Simulation summary

Calculations on C$_{20}$H$_{20}$S$_{2}$ in P-1 with HSE06+D3 yield a volume of 9.6 Å3/atom. In experiments on it, the volume is 10.03 Å³/atom (300 K, diffraction).

Calculations on Hf2SnS5Se in P3m1 with PET-OMAD-S+D3(BJ) (machine-learned potential) yield a volume of 20.9 Å3/atom.

With PET-OMat-S (machine-learned potential), we obtain for SrCaMgSi$_{7}$ in P-4m2 a volume of 20.1 Å3/atom.

With HSE06, we obtain for HfSc$_{2}$Pt$_{2}$Ag$_{3}$ in Amm2 (at 10 GPa) a volume of 17.7 Å3/atom.